Within PBEsol+DMFT, BaCuCrTe$_3$ (No. 11) is found to have a highest long-lived on-site d-electron moment in the paramagnetic (PM) phase of 3.442 μ_B and a max. instantaneous d moment of 3.629 μ_B. The (100) surface of NaAg2Cl3 (I4/mmm) (3.9 Å film) was studied in AM05, where its electron affinity equals 3.11 eV. Within r2SCAN+rVV10, Fe$_4$Pt$_5$ (No. 139) is found to have a magnetic moment per atom of 1.66 μB/atom. Within GGA-PBEsol, epsilon-Fe$_3$Ge is found to have an electronic DOS in a window of about ±0.4 eV centered on the Fermi energy of 0.858 states/eV per atom, a spin polarization ratio near the Fermi energy of -22.47 % and a largest atomic spin magnetic moment of 2.079 μ_B. In the lab, Fe3Ge (P63/mmc) shows an ordered moment of 2 μB (hexagonal kagome, Mn3Sn type, for Fe). Within GGA-PBEsol, Ca$_2$Mg$_5$Y(100) (No. 139) (13.3 Å slab) (remark: doubtful) is found to have an electronic DOS in a window of about ±0.2 eV centered on the Fermi energy of 0.749 states/eV per atom. Se substituting for In in In2Si2O7 (C2/m) (1 in 6) was studied in r2SCAN+rVV10, where its total spin magnetic moment of the cell equals 1 μ_B and its largest atomic spin magnetic moment equals 0.352 μ_B. TaMoN$_2$(11$\bar{2}$0) (No. 164) (8.6 Å slab) was studied in r²SCAN, where its electronic DOS in a window of about ±0.2 eV centered on the Fermi energy equals 0.456 states/eV per atom. Phosphorus incorporated on the oxygen sublattice (site 2 of 4) in CaYO$_4$ (No. 8) (x_P = 6.25%) was studied in r²SCAN, where its electronic DOS in a window of about ±0.4 eV centered on the Fermi energy equals 0.486 states/eV per atom. Bi$_4$MoWO$_{12}$ (No. 5) was studied in SCAN (remark: doubtful: it includes the strain energy of another functional's geometry), where its Bi$_2$WO$_6$–Bi$_2$MoO$_6$ mixing energy (Aea2 endmembers as reference) equals 0.754 meV per atom. A neutral missing cadmium atom (next to 4 S) in MgCd$_2$S$_2$Te (No. 156) (24-atom cell, chemical potentials of the pure elements) was studied in GGA-PBEsol (remark: doubtful), where its defect formation energy equals 2.77 eV. TiWSi$_4$ (No. 12) was studied in optPBE-vdW (remark: doubtful: it includes the strain energy of another functional's geometry), where its formation energy equals -0.13 eV/atom. Within r²SCAN, Sc6Ir5Pt (Cmmm) is found to have an electronic DOS in a window of about ±0.4 eV centered on the Fermi energy of 0.306 states/eV per atom.